Q: What does r2SCAN+D3(BJ) give for Al5PAs4 (I-4m2)?
A: The volume is 22 Å³ per atom.

Q: What does r2SCAN+D3(BJ) give for CdSrAsI (R-3m)?
A: The volume is 32 Å³ per atom.

Q: What does vdW-DF2 give for Sr2SeI2 (P-3m1)?
A: The volume is 42 Å³ per atom.

Q: What does DFT-PBEsol give for Ga4Cu2Fe (I4/mmm) (-1% biaxial strain in the (100) plane)?
A: The volume is 14 Å³ per atom.

Q: What does hybrid DFT (HSE06) give for Pd2CuAgSn8 (I4/mmm)?
A: The volume is 23 Å³ per atom.

Task: estimate the DFT (LDA) result for Hg2Cd4S4TeSe (P1) (+1.5% biaxial strain in the (001) plane).
Answer: volume 27 Å³ per atom

Task: estimate the optB86b-vdW result for Mg2LuAg (F-43m).
Answer: volume 21 Å³ per atom

Q: What does r2SCAN+rVV10 give for 2H-tungsten(IV) selenide (P6_3/mmc) (-2% uniaxial strain along [0001])?
A: The volume is 20 Å³ per atom.
When unstrained WSe2 (P63/mmc) is measured, the volume is 20.26 Å³/atom (diffraction).

Task: estimate the DFT (r2SCAN) result for InV4MgN2 (P-6m2).
Answer: volume 13 Å³ per atom

Task: estimate the HISS result for Ru2NbTi (C2/m).
Answer: volume 15 Å³ per atom

Task: estimate the DFT-PBEsol result for zinc metagermanate (R32).
Answer: volume 10 Å³ per atom

Q: What does EAM (force field) give for alpha-cobalt metal (P6_3/mmc)?
A: The volume is 11 Å³ per atom.
Measurements on it find a volume of 11.08 Å³/atom (diffraction).

Task: estimate the rVV10 result for YTeI (Pmmn).
Answer: volume 38 Å³ per atom

Task: estimate the rVV10 result for Bi3SbS4Br4 (P1).
Answer: volume 28 Å³ per atom

Task: estimate the MACE-MPA-0 (machine-learned potential) result for TiGe3Te8 (P2).
Answer: volume 30 Å³ per atom

Task: estimate the MACE-MPA-0 (machine-learned potential) result for Ga3AlAs3Sb (Amm2).
Answer: volume 25 Å³ per atom

Task: estimate the MS1 result for WYB4 (P6/mmm).
Answer: volume 10 Å³ per atom

Q: What does DFT (r2SCAN) give for Sc3Na2KSe6 (Cm)?
A: The volume is 24 Å³ per atom.

Task: estimate the r2SCAN+D3(BJ)-ATM result for NaLiSrBr4 (Cm).
Answer: volume 31 Å³ per atom

Task: estimate the hybrid DFT (HSE06) result for VTiN (P3m1).
Answer: volume 11 Å³ per atom

Task: estimate the optB88-vdW result for ordered SrTe0.2Se0.8 (I4/mmm) (at 1 GPa).
Answer: volume 32 Å³ per atom

Task: estimate the DFT-PBEsol result for YRbS2 (P6_3/mmc).
Answer: volume 26 Å³ per atom
In experiments on YRbS2 (R-3m), the volume is 26.95 Å³/atom (302 K, diffraction).

Q: What does DFT (r2SCAN) give for Ca2GeO4 (Pbam)?
A: The volume is 12 Å³ per atom.
In the lab, Ca2GeO4 (Pnma) shows a volume of 14.46 Å³/atom (295 K, diffraction).

Task: estimate the SevenNet-l3i5+D3(BJ) (machine-learned potential) result for Mg2Zn4S2TeSe3 (C2).
Answer: volume 23 Å³ per atom